SCAN run on cubic MgHfFe₄ [F4̄3m] finished: density of states within about 0.2 eV of the Fermi energy = 1.035 states/eV per atom, spin polarisation in the vicinity of the Fermi level = -56.48 %, highest spin magnetic moment among all atomic sites = 2.387 Bohr magnetons
DFT-HSE06 run on tetragonal CuGa₃P₂S₂ [P4̄m2], keeping the CuIn₃P₂S₂ lattice finished: calculated bandgap energy = 0.92 eV
DFT-PBEsol run on orthorhombic ordered InP₀.₂₅Sb₀.₇₅ [Amm2] finished: ΔE_f = -0.07 eV/atom
r²SCAN+rVV10 run on orthorhombic AlS [Fmm2] finished: calculated bandgap energy = 1.69 eV
WC run on tetragonal Zr₃ScIn₂Al₂ [I4mm] finished: calculated bandgap energy = 0.00 eV
r²SCAN+D3(BJ)-ATM run on hexagonal BaZnBO₃F [P6̄], biaxially strained by +3% in the (112̄0) plane (remark: without LO-TO splitting) finished: highest Γ-point phonon frequency = 1244 1/cm
DFT-r2SCAN run on CdHgZnS3 [P3m1] finished: mean atomic volume = 23.6 Å³/atom
BEEF-vdW run on fluorite-type LaH₂ finished: mean atomic volume = 15.3 Å³/atom; vs measured: volume = 15.09 Å³/atom (diffraction)
OFR2 run on tetragonal Co₂CuAl [I4/mmm] finished: net spin moment = 0.60 μ_B/atom
PET-MAD-S 1.6+D3(BJ) (machine-learned potential) run on tetragonal KLiAgVTe₄ [I4̄], keeping the KNaLiVTe₄ lattice finished: lowest optical-branch frequency at the BZ center (negative for an imaginary mode) = 36.90 1/cm
DFT-r2SCAN run on trigonal Cu₂Al₃ [P3̄m1] finished: lowest optical-branch frequency at the BZ center (negative for an imaginary mode) = 129.7 1/cm
AM05 run on NiO [Cmcm] finished: highest spin magnetic moment among all atomic sites = 1.126 Bohr magnetons; vs measured: NiO (Fm-3m): ordered moment = 1.81 μB (single crystal, for Ni, spin moment gS, neutron diffraction)
DFT-HSE06 run on Ga2AlBN4 [R3m] finished: ΔE_f = -0.69 eV/atom
rVV10 run on InGe2SbSe5 [P3m1] finished: isotropic shear modulus μ (Hill approximation) = 14.63 GPa, Young's modulus (Voigt–Reuss–Hill average) = 38.60 GPa, single-crystal elastic constant C11 = 71.78 GPa, single-crystal elastic constant C12 = 31.05 GPa, single-crystal elastic constant C13 = 24.01 GPa, single-crystal elastic constant C33 = 38.20 GPa
DFT-r2SCAN run on orthorhombic Sc₂PdCuAl₄ [Amm2], keeping the Y₂PdCuAl₄ lattice finished: electron-phonon mass enhancement parameter λ = 0.252, electron mean free path at 300 K = 8.984 nm
SevenNet-0 (machine-learned potential) run on rhombohedral ordered In₀.₂₅Ga₀.₅Al₀.₂₅Sb [R3m] finished: isotropic shear modulus μ (Hill approximation) = 14.49 GPa, Young's modulus (Voigt–Reuss–Hill average) = 38.92 GPa, single-crystal elastic constant C11 = 60.64 GPa, single-crystal elastic constant C12 = 31.86 GPa, single-crystal elastic constant C13 = 30.32 GPa, single-crystal elastic constant C33 = 65.16 GPa
rMS-RPBEl run on tetragonal SrHfO₃ [I4/mcm], biaxially strained by +1% in the (001) plane finished: strain energy per atom = 2.302 meV atom⁻¹, mean in-plane normal stress in the tension-positive convention = 2.887 GPa
DFT-HSE06 run on orthorhombic ordered Mg₀.₂Zn₀.₈S₀.₆Te₀.₄ [Imm2] finished: mean atomic volume = 24.0 Å³/atom
DFT-PBEsol run on orthorhombic LaSeCl [Pnma] finished: ΔE_f = -2.26 eV/atom
r²SCAN+rVV10 run on Zr2VSi2Ge [Cmmm] finished: ΔE_f = -0.45 eV/atom
vdW-DF3-opt1 run on SiGe3O8 [P1] (remark: doubtful: it includes the strain energy of another functional's geometry) finished: mixing energy relative to SiO₂ and GeO₂ in the I4̄ structure = 7.892 meV atom⁻¹
CHGNet 0.3.0 (machine-learned potential) run on cubic VIrSb [F4̄3m], external pressure of 2.5 GPa finished: lowest optical-branch frequency at the BZ center (negative for an imaginary mode) = 90.76 1/cm
PET-OMat-S (machine-learned potential) run on V6AlSn [Amm2] finished: isotropic shear modulus μ (Hill approximation) = 61.88 GPa, Young's modulus (Voigt–Reuss–Hill average) = 163.3 GPa, ν_VRH = 0.320, polycrystalline longitudinal sound velocity = 6.047 km s⁻¹, polycrystalline shear wave velocity = 3.114 km s⁻¹, Debye temperature from elastic constants = 424.0 K
DFT-PBEsol run on orthorhombic ordered Mg₀.₂₅Cd₀.₅Zn₀.₂₅Se [Pmm2] finished: lowest optical-branch frequency at the BZ center (negative for an imaginary mode) = 40.43 1/cm
GAM run on VPt3 [Pm-3m], +3% uniaxial strain along [001], other dimensions held finished: net spin moment = 0.32 μ_B/atom; vs measured: unstrained VPt3 (Cu3Au type, Pm-3m): saturation moment per atom = 0.0253 μB (atomically ordered)
DFT-PBEsol run on monoclinic AuAs [P2₁/m], keeping the AuSb lattice finished: lowest optical-branch frequency at the BZ center (negative for an imaginary mode) = 58.23 1/cm
r²SCAN-L run on CsCl-type YAl finished: mean atomic volume = 23.0 Å³/atom
DFT-HSE06 run on tetragonal SrBe₂P₂ [I4/mmm] finished: a-axis lattice constant = 3.663 Å, c-axis lattice parameter = 12.45 Å, D_calc = 3.332 g/cm3, mean nearest-neighbour (NN) spacing = 2.416 Å
vdW-DF-cx run on tetragonal LaAu₂Zn₂ [I4/mmm] finished: density of states within about 0.2 eV of the Fermi energy = 0.571 states/eV per atom, isotropic shear modulus μ (Hill approximation) = 24.46 GPa, Young's modulus (Voigt–Reuss–Hill average) = 67.54 GPa, single-crystal elastic constant C11 = 109.5 GPa, single-crystal elastic constant C12 = 77.81 GPa, single-crystal elastic constant C13 = 85.92 GPa
DFT-PBEsol run on orthorhombic ordered Hf₁.₅Ti₀.₅Ge [Fmm2] finished: density of states within about 0.4 eV of the Fermi energy = 0.514 states/eV per atom, isotropic shear modulus μ (Hill approximation) = 97.44 GPa, Young's modulus (Voigt–Reuss–Hill average) = 237.4 GPa, Γ-point frequency of the computational cell's topmost phonon branch = 278.7 1/cm, mixing energy relative to Hf₂Ge and Ti₂Ge in the I4/mcm structure = 22.32 meV atom⁻¹, ν_VRH = 0.218
r²SCAN+rVV10 run on Fe6GaGe [P4/mmm] finished: mean atomic volume = 12.0 Å³/atom
DFT-r2SCAN run on tetragonal ScZrZn [P4/nmm], keeping the ScZrAl lattice finished: calculated bandgap energy = 0.00 eV